Simulation summary

HSE06 hybrid DFT predicts that CrTa2Re2O15 (C2) has a calculated band gap Eg of 2.55 eV.
As measured, GaAlO3 (alloy, R-3c) has a band gap of 6.45 eV (film, XPS energy-loss onset). HSE06 hybrid DFT predicts that GaAlO3 (Pna21) has a calculated band gap Eg of 5.44 eV.
HSEsol gives MgCdSn₂P₄ (I4̄) a calculated band gap Eg of 1.72 eV.
Measurements on Bi2O3 (cubic) find a band gap of 2.9 eV (300 K, approximate). r²SCAN+rVV10 gives epsilon-Bi2O3 (Pccn) a calculated band gap Eg of 2.61 eV.
r2SCAN meta-GGA predicts that Bi₁₄Mo₅O₃₆ (C2) has a calculated band gap Eg of 2.85 eV.
HSE06 hybrid DFT predicts that La₂SiO₄Te (Pbcm) has a calculated band gap Eg of 3.12 eV.
HSE06 hybrid DFT predicts that Mg4Ga2N (I41/amd) has a calculated band gap Eg of 0.00 eV.
r2SCAN meta-GGA predicts that Mg₂S₂Cl₃ (C2) has a calculated band gap Eg of 2.28 eV.
HSE06+D3 predicts that Cd5Zn(SH)S5Cl (Cmc21) has a calculated band gap Eg of 2.41 eV.
When Y2O3 (Ia-3) is measured, the band gap is 5.7 eV. r2SCAN meta-GGA predicts that A-type Y2O3 (P-3m1) has a calculated band gap Eg of 4.68 eV.
HSE06 hybrid DFT gives Zn₁₅PtHf₁₆O₄₈ (P1) a calculated band gap Eg of 3.66 eV.
HSE06 hybrid DFT gives LiTl₄F₅ (I4/m) a calculated band gap Eg of 3.26 eV.
In experiments on WO3 (phase not stated), the band gap is 2.8 eV (orthorhombic). HSE06 hybrid DFT predicts that WO₃ (P2₁/c) has a calculated band gap Eg of 3.11 eV.
HSE06 hybrid DFT predicts that chalcopyrite GaAlAs₂ has a calculated band gap Eg of 2.07 eV.
HSE06 hybrid DFT predicts that Zn₃Au₂O₆ (Cccm) has a calculated band gap Eg of 2.55 eV.
HSE06 hybrid DFT predicts that La₄C₉ (I4̄3d) has a calculated band gap Eg of 1.10 eV.
HSE06 hybrid DFT predicts that RbGaS₂ (C2/c) has a calculated band gap Eg of 3.85 eV.
HSE06 hybrid DFT gives Sn₂Ge₂O₇ (P1̄) a calculated band gap Eg of 3.09 eV.
r²SCAN+D4 gives GaAlIr2Te8 (Cm) a calculated band gap Eg of 0.48 eV.
HSE06 hybrid DFT gives rock-salt CoO (Fm-3m) a calculated band gap Eg of 3.51 eV.
In experiments on BaBi4Ti4O15 (orthorhombic Aurivillius, Cmc21), the optical gap is 3.2 eV (direct, UV-vis absorption). HSE06 hybrid DFT gives BaBi₄Ti₄O₁₅ (Cc) a calculated band gap Eg of 3.07 eV.
HSE06 hybrid DFT gives Na2BaTh2N4 (R-3m) a calculated band gap Eg of 1.60 eV.
HSE06 hybrid DFT gives La2NH3 (Pn-3m) a calculated band gap Eg of 1.12 eV.
r2SCAN meta-GGA predicts that Sn₁₂Ge₄Si (Fd3̄m) has a calculated band gap Eg of 0.40 eV.
DD-RSH-CAM gives Li₂TiS₃ (C2/m) a calculated band gap Eg of 1.88 eV.
Experiment gives BP (F-43m) a band gap of 2.0 eV (300 K). r2SCAN meta-GGA predicts that BP (P6₃mc) has a calculated band gap Eg of 1.52 eV.
HSE06 hybrid DFT predicts that Na₇O₂(PO₄) (P2₁) has a calculated band gap Eg of 3.67 eV.
r²SCAN+rVV10 predicts that CsThCuPo3 (Pnma) has a calculated band gap Eg of 0.91 eV.
r2SCAN meta-GGA predicts that LaIr₂InN (Cmcm) has a calculated band gap Eg of 0.00 eV.
evGW0 predicts that BaAl₂Se₄ (Cccm) has a calculated band gap Eg of 4.99 eV.
Experiment gives MoSeS (P3m1) an optical gap of 1.68 eV (film, 1 layer, photoluminescence). r2SCAN meta-GGA gives MoSeS (P-6m2) a calculated band gap Eg of 0.71 eV.
r2SCAN meta-GGA gives Ta₆SnC₅ (P6₃/mmc) a calculated band gap Eg of 0.00 eV.